DFT results

## monoclinic Hf3N4 (0 0 1) surface (C2/m), 5.4 Å thick
r2SCAN results
ionization energy: 5.1 eV

## Sr4HgPb2 (R-3m), (0001) surface, 9.2 Å film
r2SCAN results
ionization energy: 2.6 eV

## rhombohedral CdGa4Bi4S (0 1 0) surface (R3m), 6.6 Å thick
HSE06 results
ionization energy: 4.6 eV

## kaolinite H4Al2Si2O9, 2D sheet, 2 monolayers
r2SCAN+D3(BJ) results
remark: doubtful
ionization energy: 8.6 eV

## CsBF4 (Pnma), (001) surface, 11.5 Å film
LDA results
ionization energy: 8.6 eV

## CaScCuSe3 (P21/m), (010) surface, 7.7 Å film
optB88-vdW results
ionization energy: 5.1 eV

## orthorhombic Bi2Te3 (Pnma), 2D sheet, 1-layer
LDA results
ionization energy: 5.4 eV
observed: Bi2Te3 (R-3m): ionisation energy = 5.3 eV (photoemission threshold)

## WMo2Se4Te2, Bi substituting for Se (site 2 of 4) in a sheet, 1 in 12
optB86b-vdW results
remark: doubtful
ionization energy: 5.4 eV

## Ca2LaSbO6 (P21/c), (001) surface, 12.3 Å film
HSE06 results
remark: doubtful: the cells may differ in a second way, such as a distortion that only some of them made, so their differences needn't come from the stated change
ionization energy: 5.2 eV

## monoclinic Ga2V2O7 (1 1 0) surface (C2/m), 14.6 Å thick
HSE06 results
remark: doubtful: the cells may be in different spin or electronic states, so their differences needn't come from the stated change
ionization energy: 5.5 eV

## rhombohedral MgCd3STe3 (11-20) surface (R3m), 6.7 Å thick
r2SCAN results
ionization energy: 5.7 eV

## triclinic NbS2F2 (P-1), 2D sheet, 2 monolayers
HISS results
ionization energy: 6.5 eV

## tetragonal ordered CsCl0.75Br0.25 (1 0 0) surface (I4/mmm), 3.5 Å thick
HLE17 results
ionization energy: 6.7 eV

## In2SiS2Se (P-1), sheet, 2 layers
r2SCAN-L results
ionization energy: 4.7 eV

## ZrSSe, sheet
BLYP results
remark: doubtful
ionization energy: 5.4 eV

## monoclinic ordered Sn0.5Ge0.5O2 (0 0 1) surface (C2/m), 7.4 Å thick
r2SCAN results
ionization energy: 8.6 eV

## rhombohedral SmTlSe2 (11-20) surface (R-3m), 4.2 Å thick
HSE06 results
ionization energy: 5.2 eV

## Ga5NP3As (R3m), (11-20) surface, 3.8 Å film
HISS results
ionization energy: 6.5 eV

## rhombohedral InAl4P4As (11-20) surface (R3m), 7.9 Å thick
PBEsol results
ionization energy: 5.6 eV

## BeHg4Te5, thin (010)-oriented layer, slab thickness of about 9 Å, surface indexed in the ordered cell
GAM results
ionization energy: 4.8 eV

## trigonal Mg2Al2S2Se3 (P-3m1), 2D sheet, 2 monolayers
rMGGAC results
ionization energy: 5.2 eV

## trigonal InAl3P2Sb2 (11-20) surface (P3m1), 4.2 Å thick
PBEsol results
ionization energy: 5.5 eV

## monoclinic Li3SbNi2O6 (0 1 0) surface (C2/m), 13.4 Å thick
HISS results
ionization energy: 6.7 eV

## GeSi2 (I41/amd), (110) surface, 9.6 Å film, hydrogen-capped
WC results
ionization energy: 4.9 eV

## tetragonal SnS (1 0 0) surface (I4/m), 11.1 Å thick
PBEsol results
ionization energy: 5.2 eV
observed: SnS (Pnma): ionisation energy = 4.71 eV (single crystal, (100) face, XPS valence band edge and secondary electron cutoff)

## K2CdSbH (P21/m), (100) surface, 14.1 Å film
AM05 results
ionization energy: 1.4 eV

## GaBP2 (P3m1), (11-20) surface, 3.5 Å film
MS0 results
ionization energy: 5.7 eV

## orthorhombic PBr5 (0 0 1) surface (Pbcm), 8.4 Å thick
HSE06 results
ionization energy: 6.6 eV

## monoclinic MgCd2Zn2S5 (0 1 0) surface (Cm), 7.9 Å thick
r2SCAN+D4 results
ionization energy: 6.4 eV

## GdZnAsO (P4/nmm), (100) surface, 3.9 Å film
HSE06 results
ionization energy: 4.6 eV

## trigonal ordered In0.5Ga0.5Te (P-3m1), 2D sheet, 2 monolayers
MS-B86bl results
ionization energy: 5.0 eV

## monoclinic In3BAs2Sb2 (0 1 0) surface (Cm), 6.3 Å thick
HSE06 results
ionization energy: 5.1 eV